Measurements on MnInO3 (hexagonal manganite, P63cm) find an ordered moment of 3.25 μB (for Mn, 1.5 K, neutron powder diffraction). At the DFT-HSE06 level, hexagonal MnInO₃ (P6₃/mmc, hexagonal) shows a magnitude of the largest Mn magnetic moment within atomic spheres of 3.25 Bohr magnetons.
At the r2SCAN with spin–orbit coupling level, trigonal PbCeWO₆ (P3̄1c, trigonal) shows a SOC-induced valence-band spin splitting of 0.00 meV, a valence-band spin-splitting coefficient α of 0.00 eV Å, a CB spin splitting of 0.00 meV and a SOC-induced spin-splitting parameter α (conduction band) of 0.00 eV Å.